r2SCAN predicts that triclinic silver platinum fluoride (AgPtF6) (P-1) has a single-crystal elastic constant C44 of 22.6 GPa, a single-crystal elastic constant C55 of 16.2 GPa, a single-crystal elastic constant C66 of 15.0 GPa, a single-crystal elastic constant C14 of 11.2 GPa, a single-crystal elastic constant C15 of 8.0 GPa and a single-crystal elastic constant C16 of -0.4 GPa.

r2SCAN+rVV10 predicts that triclinic C20H22N8Pd (P-1) has a n(H 1s) per atom summed over filled states of 0.7 and an occupied H 1s band center relative to the valence band maximum of -5.61 eV.

r2SCAN+rVV10 gives triclinic C24H24N4O4Si (P-1) a Vzz(Si) of 1.21 ×10²¹ V/m² and an EFG asymmetry parameter η at the Si site of 0.64.

r2SCAN shifted to the HSE06 gap gives triclinic TeO2 (P-1) a refractive index in the long-wavelength limit of 2.16, a clamped-ion dielectric permittivity ε(∞) of 4.64, a refractive index n (λ = 589 nm) of 2.24, a Δn(λ → ∞) of 0.246, a Δn at 589 nm of 0.291 and a Vd of 19. In experiments on TeO2 (alpha, tetragonal paratellurite, P41212), the electronic permittivity is 5.38 (single crystal, along c, 300 K, FT-IR reflectance). In experiments on TeO2 (phase not stated), the refractive index is 2.35 (visible). In experiments on TeO2 (tellurite, Pbca), the size of the birefringence is 0.35 (single crystal, at 671 nm).